{"formula": "monoclinic LaAu₃GeAl", "sg": "P2/m, monoclinic", "xc": "r2SCAN", "electronic density of states near the Fermi level (within about 0.2 eV) [states/eV per atom]": 0.365}
{"formula": "Li2TaNbO6", "sg": "Pmm2", "xc": "SCAN", "theoretical band gap [eV]": 2.31}
{"formula": "AgNi", "sg": "P3m1", "xc": "r2SCAN", "electronic density of states near the Fermi level (within about 0.2 eV) [states/eV per atom]": 0.730, "average Fermi velocity [10⁵ m/s]": 3.903, "degree of spin polarisation around EF [%]": -58.61, "largest local magnetic moment (spin contribution) [μB]": 0.685}
{"formula": "rhombohedral Zr₂Si₃C₅", "sg": "R3m, rhombohedral", "xc": "PET-OMat-S (machine-learned potential)", "formation energy [eV per atom]": -0.06}
{"formula": "tetragonal YGaP₂", "sg": "P4̄m2, tetragonal", "xc": "r2SCAN", "hole effective mass (harmonic mean over directions) [m_0]": 0.712, "stiffness matrix element C11 [GPa]": 107.7, "stiffness matrix element C12 [GPa]": 29.88, "stiffness matrix element C13 [GPa]": 54.91, "stiffness matrix element C33 [GPa]": 118.0}
{"formula": "Hf2TiGeO8", "sg": "P2", "case": "-0.75% uniaxial strain along [001]", "xc": "PET-MAD-S 1.6 (machine-learned potential)", "energy relative to the unstrained structure [meV per atom]": 0.203, "applied uniaxial stress (σ > 0 for tension) [GPa]": -0.705}
{"formula": "trigonal ScInN₂", "sg": "P3m1, trigonal", "case": "(0001)-plane biaxial strain: -3%, cell clamped out of plane", "xc": "revPBE+D3(BJ)-ATM", "ε(0)": 11.8}
{"formula": "InGaSeTe", "sg": "P-3m1", "xc": "PBE+D3(BJ)", "lowest zone-center optical phonon frequency (negative if imaginary) [cm^-1]": 16.69}
{"formula": "orthorhombic In₄O₄SSe", "sg": "Pmmm, orthorhombic", "case": "biaxial ε∥ = -1%, (001) plane", "xc": "PBEsol", "lattice parameter a [Å]": 3.567, "unit cell dimension b [Å]": 4.059, "c-axis lattice parameter [Å]": 11.86, "mass per unit volume [g/cm³]": 6.136, "mean nearest-neighbour (NN) spacing [Å]": 2.244, "shortest In–X distance (X in the first shell) [Å]": 2.145}
{"formula": "Cu3Au-type PdCu₃", "xc": "MS2", "electronic density of states near the Fermi level (within about 0.2 eV) [states/eV per atom]": 0.378}
{"formula": "Li6SiWO8", "sg": "P-42m", "xc": "PET-OMAD-S (machine-learned potential)", "lowest zone-center optical phonon frequency (negative if imaginary) [cm^-1]": -129.8}
{"formula": "o-HfO₂", "sg": "Pca2₁, orthorhombic", "xc": "PBE", "theoretical lowest direct band-gap energy E_dir [eV]": 4.685, "experimental value": "HfO2 (monoclinic, P21/c): smallest direct gap = 5.61 eV (powder, 300 K, diffuse reflectance)"}